Calculated properties

According to GGA-PBE, orthorhombic Cd1 Ga2 Se4 (space group Aem2, #39) has an average volume per atom of 27.1 Å3/atom. Experiment gives Cd1 Ga2 Se4 (I-4) a volume of 25.28 Å³/atom (diffraction).